| Formula | Symmetry | System | lab value | Functional | Remark | Result |
|---|---|---|---|---|---|---|
| 9R-BaMnO3 | R-3m | - | volume 12.93 Å³/atom (diffraction) | MACE-MPA-0+D3(BJ) (machine-learned potential) | not the ground state | cell volume per atom 13.5 Å³ per atom |
| Co3VN | Pm-3m | biaxially strained by +0.5% in the (001) plane | - | PBEsol | - | calculated energy band gap 0.00 eV |
| TiZrBa2O6 | P4/mmm | relaxed from a Pmm2 structure | - | PBEsol+U | doubtful: it includes the strain energy of another functional's geometry | total energy with respect to the P4/mmm structure -0.02 meV/atom |
| ScVLi2O4 | P2/m | - | - | PBE | - | density of states N(E) averaged over approximately E_F ± 0.2 eV 0.332 states/eV per atom; degree of spin polarisation around E_F 100 %; highest spin moment of any atom 1.747 Bohr magnetons |
| cubic PbCsCl3 | - | - | shear modulus 5.67 GPa (cubic perovskite, 323 K, Hill average of single-crystal constants, pulse ultrasonic elastic constants), C44 5.04 GPa (by ultrasound), Poisson's ratio 0.373 (cubic perovskite, single crystal, 323 K, isotropic Hill average from single-crystal elastic constants, ultrasonic pulse) | PET-OMAD-S (machine-learned potential) | - | G_H 9.89 GPa; E_Hill 26.25 GPa; elastic stiffness coefficient c11 59.46 GPa; elastic stiffness coefficient c12 8.17 GPa; elastic stiffness coefficient c44 4.56 GPa; ν_VRH 0.327 |
| FeCo7 | Fmmm | - | - | PBE | - | lattice parameter along the a axis 4.993 Å; b 7.057 Å; c-axis length 10.01 Å; density 8.820 g/cm^3; mean NN distance 2.476 Å; shortest Fe–X distance (X in the first shell) 2.497 Å |
| Hg2STe | Cm | - | - | PBEsol | - | formation energy from the elements -0.13 eV atom⁻¹ |
| simple cubic Sb | - | - | a = 3.16 Å (diffraction); Sb (grey, R-3m): density 6.69 g/cm³ | PBEsol | - | density 7.022 g/cm^3; mean NN distance 3.065 Å; lattice parameter along the a axis 3.065 Å; mean distance between the antimony site and the 6 closest atoms 3.065 Å |
| hexagonal CdS | - | - | bulk modulus 59 GPa | r2SCAN | - | bulk elastic modulus 60 GPa |
| LiNa3Br4 | P-43m | - | - | PBE | - | ν_VRH 0.393; longitudinal acoustic velocity (polycrystalline average) 2.827 km/s; speed of sound (shear waves, polycrystal) 1.188 km/s; Debye temperature from elastic constants 124.3 K |
| ZnHgBa2O4 | P4/mmm | biaxially strained by +1% in the (001) plane | - | HSEsol | - | calculated energy band gap 0.94 eV |
| Co3CdCa2O6 | Fmmm | - | - | PBE+U | - | formation energy from the elements -1.76 eV atom⁻¹ |
| Pt4B3 | C2/c | - | - | PET-OMat-S (machine-learned potential) | - | G_H 59.96 GPa; E_Hill 163.8 GPa; ν_VRH 0.366; longitudinal acoustic velocity (polycrystalline average) 4.248 km/s; speed of sound (shear waves, polycrystal) 1.954 km/s; Debye temperature from elastic constants 284.1 K |
| Ni2PtFe | P4mm | - | - | rSCAN | doubtful: it includes the strain energy of another functional's geometry | formation energy from the elements -0.09 eV atom⁻¹ |
| Ge13Si | R3m | -1.5% biaxial strain in the (10-10) plane | - | Tersoff (force field) | - | strain energy per atom 5.766 meV/atom; direction-averaged in-plane stress σ_ip (positive for tension) -2.806 GPa |
| BiSbSeTe2 | - | 2D form, -1.5% uniaxial strain along the shortest lattice vector | - | PBE | - | ionization potential (IP) 5.02 eV |
| Ge4Si | Imma | biaxially strained by -1% in the (010) plane | unstrained Ge0.8Si0.2 (diamond, random alloy, Fd-3m): band gap 0.85 eV (300 K) | GFN1-xTB (tight binding) | doubtful: the gap is so narrow that the bands may be crossed or inverted | calculated energy band gap 0.05 eV |
| SnCuO2 | P4mm | - | - | LDA | - | formation energy from the elements -0.92 eV atom⁻¹ |
| SnZrSr2O6 | I4/m | - | - | LDA | doubtful: it includes the strain energy of another functional's geometry | formation energy from the elements -3.16 eV atom⁻¹ |
| TlYOSe | Pmm2 | +1.6% (010) biaxial strain, out-of-plane dimension fixed | - | PBE | doubtful | shortest Tl–X distance (X in the first shell) 3.026 Å; longest Tl bond length in the first coordination shell 3.041 Å |
| SrBaF4 | P4/nmm | - | - | PBEsol | - | ε_s 7.9 |
| AlInSc2N4 | C2/m | +2.4% [100] uniaxial strain | - | AM05 | - | calculated energy band gap 1.61 eV |
| BeHgZnTe3 | Cm | - | - | r2SCAN | - | hole effective mass (harmonic mean over directions) 0.236 m0 |
| HfSi2N4 | Cc | uniaxially strained by -3.6% along [100], zero transverse strain | - | PBE | - | electron effective mass 0.52 m0 |